{"formula": "beta-Ga2O3", "sg": "C2/m", "case": "Ge on Ga's site next to a vacancy of O", "xc": "hybrid DFT (HSE06)", "net spin moment at charge +1 [μ_B]": 0}
{"formula": "MnNi4", "sg": "Immm", "xc": "r²SCAN with spin–orbit coupling", "MAE per unit volume [MJ/m³]": 0.26, "magnetic anisotropy energy (MAE) [meV per magnetic atom]": 0.018, "anisotropy field Ba [T]": 0.48, "hardness parameter κ": 0.42, "theoretical maximum energy product [kJ/m³]": 338}
{"formula": "alpha-V2O5", "sg": "Pmmn", "case": "on the r2SCAN+rVV10 structure", "measured": "smallest direct gap 2.3 eV (powder, diffuse reflectance)", "xc": "G₀W₀@HSE06", "computed minimum vertical gap between the valence and conduction bands [eV]": 3.93}
{"formula": "Rb3Na2InF9", "sg": "P-3m1", "xc": "hybrid DFT (HSE06)", "computed energy gap [eV]": 0.26}
{"formula": "SrAu2", "sg": "Imma", "xc": "DFT (r2SCAN)", "Vzz at the Au nucleus [×10²¹ V/m²]": 20.3, "Au-site field-gradient asymmetry parameter": 0.14}
{"formula": "La2Pt3AuGa4", "sg": "P-4m2", "xc": "DFT (r2SCAN)", "Vzz at the Au nucleus [×10²¹ V/m²]": 6.82, "Au-site field-gradient asymmetry parameter": 0.00}
{"formula": "Mn4Ni15Al", "sg": "P4/mmm", "xc": "r²SCAN with spin–orbit coupling", "MAE per unit volume [MJ/m³]": -0.12, "magnetic anisotropy energy (MAE) [meV per magnetic atom]": -0.0091}
{"formula": "SrAu2Ga", "sg": "R-3m", "xc": "DFT (r2SCAN)", "absolute value of eQV_zz/h at the gold nucleus [MHz]": 299, "highest nuclear quadrupole resonance frequency of gold [MHz]": 150}
{"formula": "Ca3Ni4Sn4", "sg": "I-43m", "xc": "DFT (r2SCAN)", "elastic constant C44 [GPa]": 39.6}
{"formula": "rhombohedral perovskite BiAlO3", "xc": "DFT (r2SCAN)", "m* (hole polaron) [m_0]": 6.7}
{"formula": "amorphous Zr0.55Ta0.25Si0.2", "xc": "DFT (r2SCAN)", "remark": "a learned potential made the glass; the density missed its lab check", "mean coordination by solid-angle shells": 12.040, "mean bond length by solid-angle shells [Å]": 3.059}
{"formula": "CaHfNbIr2", "sg": "I-4m2", "xc": "DFT (r2SCAN)", "Vzz at the Hf nucleus [×10²¹ V/m²]": 27.3}